Computed values

formula  space group  case  method  remark  result  experiment
tetragonal Fe2PtNi3  P4/mmm  -  PBEsol  -  lattice constant a 2.564 Å; lattice constant c 10.57 Å; density 11.53 g/cm³; mean distance to the nearest neighbour 2.493 Å; shortest distance between two atoms 2.478 Å  -
(0 1 0) orthorhombic IrSbTe surface  Pca21  film thickness 12.8 Å  PBEsol  -  surface energy 0.96 J/m2  -
InSc2N3  Immm  (010) surface, 6.8 Å film  PET-MAD-S 1.6+D3(BJ) (machine-learned potential)  -  surface energy 1.52 J/m2  -
rhombohedral KO3Br  R3m  -  LDA  -  calculated band gap 3.72 eV  -
BiInSe3  -  Ga_In defect in a sheet, in-plane ε_xx = ε_yy = -0.8%, 1/7 substitution  LDA  -  calculated widest gap near the Fermi level 1.032 eV; calculated gap between filled and empty levels 1.032 eV  -
rhombohedral ordered AlSe0.5S0.5  R3m  isolated sheet, N = 2 layers  PBEsol+D3  doubtful  ionization energy 6.10 eV  -
Sn2Si5Ge7  Cm  -  PBEsol  doubtful: it relaxed to a cell whose proportions differ from the given one's by over 8%  calculated gap between filled and empty levels 0.000 eV  -
monoclinic ordered TiSi0.5Ge0.5  P2/m  neutral V_Ge defect, relative to the pure elements, supercell of 24 atoms  PBEsol  doubtful: it includes the strain energy of another functional's geometry  formation energy 2.07 eV  -
VHfS4  P2/m  sheet, 1 layer  LDA  -  density of states within about 0.2 eV of the Fermi level 0.601 states/eV per atom; spin polarisation near the Fermi level 19.28 %; largest spin moment on one atom 0.305 μB  -
wurtzite CdTe  P63mc  (11-20) surface, 11.7 Å film  BLYP  -  calculated smallest direct gap 1.357 eV  CdTe (P63mc): band gap 1.47 eV (film, UV-Vis absorption)
LiAlO2  P41212  neutral O vacancy, 32-atom cell  r2SCAN  -  calculated widest gap near the Fermi level 4.069 eV; calculated gap between filled and empty levels 4.069 eV  -
zinc blende cadmium monoxide  -  -  PBEsol  -  calculated band gap 0.00 eV  CdO (Fm-3m): optical gap 2.29 eV (polycrystal, direct, Burstein-shifted, electron concentration 0.9 to 1.6e20 cm-3, photocurrent quantum yield spectra)
monoclinic Sb4SSe2Te3  Cm  isolated sheet, N = 3 layers  r2SCAN+rVV10  doubtful  electron affinity 4.18 eV  -
rhombohedral ordered AlP0.75As0.25  R3m  C_As defect, 1 of 4 replaced  PBE  -  lattice constant a 3.873 Å; lattice constant c 38.11 Å; mean distance from the doped site to its 4 nearest neighbours 2.016 Å; change in volume per atom -4.065 %  -
hexagonal close-packed elemental lead  -  -  PBEsol  -  lattice constant a 3.439 Å; lattice constant c 5.832 Å; density 11.52 g/cm³; mean distance to the nearest neighbour 3.439 Å; shortest distance between two atoms 3.439 Å  a = 3.48, c = 5.59 Å (diffraction); Pb (fcc, Fm-3m): density 11.4 g/cm³ (293 K)
orthorhombic Hf2TaC3  Immm  -  PET-OMat-S (machine-learned potential)  -  shear modulus (Hill average) 185.7 GPa; Young's modulus (Hill average) 449.0 GPa; highest zone-centre vibration of the computed cell 642.2 cm⁻¹; energy of mixing from TaC and HfC in the Fm-3m structure -42.06 meV/atom; Poisson's ratio (Hill average) 0.209; longitudinal speed of sound in a polycrystal 6.183 km/s  -